First-principles data

Within DFT (PBE), Cr3GaO (Pm-3m, no. 221) is found to have a heat of formation of -0.31 eV/atom.
Within SevenNet-l3i5 (machine-learned potential), Nd2BiO2 (I4/mmm) (+1% biaxial strain in the (001) plane) is found to have a strain-induced change in total energy of 2.206 meV/atom and a direction-averaged in-plane stress σ_ip (positive for tension) of 1.524 GPa.
Within r2SCAN+rVV10, AlB3N2As2 (P3m1, no. 156) is found to have an electronic density of states near the Fermi level (within about 0.2 eV) of 0.175 states/eV per atom.
Within DFT (PBEsol), Bi2GaInS6 (P-6m2, no. 187) (ε_[0001] = -3%, uniaxial) is found to have an average Poisson strain of 1.219 %.
Measurements on AsF5 (P63/mmc) find a volume of 15.42 Å³/atom (diffraction). AsF5 (I4/m, no. 87) was studied in SevenNet-l3i5+D3(BJ) (machine-learned potential), where its volume equals 14.0 Å^3/atom.
Within MACE-MPA-0 (machine-learned potential), BaSrNb2O6 (P4/mmm) is found to have a bulk modulus K of 163 GPa.
Within MACE-MPA-0 (machine-learned potential), BaSrHf2O6 (I-42m) is found to have a lowest optical-branch frequency at the BZ center (negative for an imaginary mode) of -39.75 1/cm.
Within PET-OMat-S (machine-learned potential), ordered Hf0.25Zr0.75N (C2/m, no. 12) (+2.4% uniaxial deformation along [100], cell otherwise fixed) is found to have a strain-induced change in total energy of 8.298 meV/atom and a uniaxial normal stress (compression negative) of 9.029 GPa.
Sc5GaN6 (P-3m1, no. 164) was studied in DFT (PBEsol), where its ρ_calc equals 4.830 g/cm3, its mean nearest-neighbour distance equals 2.208 Å, its cell length a equals 3.142 Å, its cell parameter along the c axis equals 15.23 Å and its average distance from the Ga site to its 6 nearest neighbors equals 2.163 Å.
ScYTa2O8 (C2, no. 5) was studied in DFT (PBE), where its bulk modulus K equals 154 GPa.
In experiments on PbSe2O5 (P21/c), a = 4.515 Å (295 K, diffraction structure determination, on the paper's own axes). In experiments on PbSe2O5 (monoclinic), the density is 5.93 g/cm³ (X-ray diffraction). Within DFT (PBEsol), PbSe2O5 (P2_1/c, no. 14) is found to have a cell length a of 4.500 Å, a cell parameter along the b axis of 9.451 Å, a cell parameter along the c axis of 12.46 Å, a ρ_calc of 5.979 g/cm3, a mean nearest-neighbour distance of 1.811 Å and a cell angle beta (conventional cell) of 111.1 degrees.
Measurements on unstrained HfSe2 (P-3m1) find a density of 7.46 g/cm³. Measurements on unstrained HfSe2 (hexagonal, P-3m1) find a = 3.75 Å. Within PBE+D3(BJ), 1T-HfSe2 (P-3m1) (-1% biaxial strain in the (0001) plane) is found to have a cell length a of 3.678 Å, a cell parameter along the c axis of 6.101 Å, a ρ_calc of 7.816 g/cm3, a mean nearest-neighbour distance of 2.659 Å, a distance from hafnium to the closest atom in its first coordination shell of 2.659 Å and a longest Hf–neighbour distance in the first coordination sphere of 2.659 Å.
NaCu3O2 (R-3m, no. 166) was studied in SevenNet-0 (machine-learned potential), where its G_H equals 3.49 GPa, its Young's modulus (Voigt–Reuss–Hill average) equals 10.31 GPa, its elastic stiffness constant C11 equals 81.32 GPa, its elastic stiffness constant C12 equals 77.59 GPa, its elastic stiffness constant C13 equals 61.82 GPa and its elastic stiffness constant C33 equals 70.37 GPa.
Within SevenNet-l3i5 (machine-learned potential), Ti2Fe4SnC (P4/mmm) (at 10 GPa) (remark: doubtful: it relaxed to a cell whose proportions differ from the given one's by over 8%) is found to have a volume of 11.5 Å^3/atom.
Within PBE+D3(BJ), HgO2 (Pa-3, no. 205) (remark: without LO-TO splitting) is found to have a highest optical phonon frequency at Γ of 751 1/cm.
Within DFT (PBE), HfTaNbN3 (Imm2, no. 44) (P = 16 GPa) is found to have a calculated electronic band gap of 0.00 eV.
Experiment gives unstrained RuB2 (Pmmn) a volume of 8.97 Å³/atom (diffraction). Within r2SCAN+rVV10, orthorhombic RuB2 (+0.8% biaxial strain parallel to (001)) is found to have a volume of 9.1 Å^3/atom.
Within DFT (PBE), Sc2AlIn3N6 (P1, no. 1) (+0.75% biaxial strain parallel to (010)) is found to have a longest In–neighbour distance in the first coordination sphere of 2.229 Å and a strain component in the direction normal to (010) of -0.707 %.
AuIn2Bi2 (I4mm, no. 107) was studied in DFT (PBE), where its electronic density of states near the Fermi level (within about 0.2 eV) equals 0.527 states/eV per atom.
Be3CS (P3m1) (-3.6% biaxial strain in the (0001) plane, other dimensions held) was studied in PET-MAD-S 1.6+D3(BJ) (machine-learned potential) (remark: doubtful: it relaxed to a cell whose proportions differ from the given one's by over 8%), where its strain-induced change in total energy equals 35.57 meV/atom and its direction-averaged in-plane stress σ_ip (positive for tension) equals -14.84 GPa.
Within DFT (PBEsol), cubic Na3SbSe4 is found to have a calculated lowest direct band-gap energy E_dir of 0.920 eV.
Within DFT (PBEsol), ordered Sc0.5Al0.5N (R3m, no. 160) (+1.5% biaxial strain parallel to (10-10)) is found to have an average electron effective mass of 1.80 mₑ.
LuScTa2O8 (P2, no. 3) (-1.5% biaxial strain parallel to (001)) was studied in DFT (PBEsol) (remark: doubtful), where its direction-averaged hole mass m_h (harmonic mean) equals 2.634 mₑ.
In the lab, FeCO3 (R-3c) shows a = 4.689, c = 15.373 Å (diffraction). In the lab, FeCO3 (siderite, R-3c) shows a density of 3.89 g/cm³. siderite (FeCO3) (R-3c, no. 167) (ferromagnetic configuration) was studied in DFT (PBEsol), where its cell length a equals 4.675 Å, its cell parameter along the c axis equals 14.89 Å, its ρ_calc equals 4.096 g/cm3 and its mean nearest-neighbour distance equals 1.457 Å.